Computed values

Al$_2$CNiV$_3$ in Fd-3m, cubic; DFT-PBE; magnetic moment per atom 0.00 μB/atom
LuCr2Fe10 in Immm; DFT-PBE; magnetic moment per atom 1.31 μB/atom
Fe$_3$Ni$_3$Se$_8$ in C2/m, monoclinic, -4.5% biaxial strain in the (001) plane; optB88-vdW; magnetic moment per atom 0.10 μB/atom
MnPt$_2$Se$_3$ in P-3m1, trigonal, on the lattice of Pt2HgSe3; DFT-PBEsol; magnetic moment per atom 0.80 μB/atom
CaO$_4$TlV in P2$_1$2$_1$2$_1$, orthorhombic; PBE+U; magnetic moment per atom 0.00 μB/atom
CrBr3 in R-3, -1.5% uniaxial strain along [1-100]; WC; magnetic moment per atom 0.75 μB/atom; vs observed: unstrained CrBr3 (R-3): saturation moment per atom 0.75 μB (extrapolated to 0 K)
FeMnNi$_2$ in Imm2, orthorhombic, -1% biaxial strain in the (100) plane; DFT-PBEsol; magnetic moment per atom 0.00 μB/atom
L10 NiFe in P4/mmm, +1.5% uniaxial strain along [001]; DFT (LDA); magnetic moment per atom 1.61 μB/atom; vs observed: unstrained NiFe (alloy, Fm-3m): saturation moment per atom 1.64 μB (magnetic induction)
ReS4V in P-3m1, No. 164; PBE+D3(BJ); magnetic moment per atom 0.10 μB/atom
CrCuTe$_2$ in P-4m2, tetragonal; DFT (LDA); magnetic moment per atom 0.75 μB/atom
Co10NiPd in P3m1; WC; magnetic moment per atom 1.46 μB/atom
O$_6$RuSnSr$_2$ in Fm-3m, cubic; DFT (LDA); magnetic moment per atom 0.20 μB/atom
Co$_2$NbPt in P4/mmm, tetragonal; DFT (r2SCAN); magnetic moment per atom 0.23 μB/atom
AlFe$_2$O$_4$ spinel; DFT-PBE; magnetic moment per atom 1.29 μB/atom
inverse perovskite InNSm$_3$, +1.5% uniaxial strain along [001], other dimensions held; DFT-PBE; magnetic moment per atom 3.45 μB/atom
CaCu5-type Co$_5$La; rVV10; magnetic moment per atom 1.10 μB/atom; vs observed: saturation moment per atom 1.18 μB (CaCu5 type, 4.2 K)
TaTi2VO8 in Cm; LDA+U; magnetic moment per atom 0.17 μB/atom
GdIn in Pm-3m, cubic, on the lattice of CaIn; PBEsol+SOC; magnetic moment per atom 3.57 μB/atom
MoReTe$_4$ in P-6m2, hexagonal, at 3 GPa; optB86b-vdW; magnetic moment per atom 0.08 μB/atom
Co3Fe in Pm-3m; revPBE; magnetic moment per atom 1.88 μB/atom
CoFe$_2$Pd in P4/mmm, tetragonal; SCAN; magnetic moment per atom 2.03 μB/atom
GdOPZn in R-3m, rhombohedral, -0.5% uniaxial strain along [1-100]; DFT-PBEsol; magnetic moment per atom 1.75 μB/atom
MnI2 in P-3m1, at 6 GPa; DFT (LDA) (remark: not the ground state); magnetic moment per atom 1.67 μB/atom
IrMn$_2$Pd in C2/m, monoclinic; TPSS; magnetic moment per atom 0.00 μB/atom
Sr2HfMnO6 in P4/mmm, started as P4/mmm; DFT (r2SCAN) (remark: not the ground state); magnetic moment per atom 0.31 μB/atom
AgFeO$_8$S$_2$ in C2/m, monoclinic; DFT (r2SCAN); magnetic moment per atom 0.00 μB/atom
EuTe in Fm-3m, cubic; WC; magnetic moment per atom 3.49 μB/atom
CuCoAl in Pmmm, on the lattice of CuRhAl; DFT-PBEsol; magnetic moment per atom 0.00 μB/atom
BrCoPRb in Cc, monoclinic; revPBE; magnetic moment per atom 0.50 μB/atom
Mn3Co2Ni in P-3m1; DFT (LDA); magnetic moment per atom 1.97 μB/atom
Co2PtNi5 in P4/mmm; DFT-PBE; magnetic moment per atom 0.88 μB/atom
CoO$_2$Zn in P3m1, trigonal, -3% biaxial strain in the (0001) plane, other dimensions held; DFT (LDA) (remark: not the ground state); magnetic moment per atom 0.54 μB/atom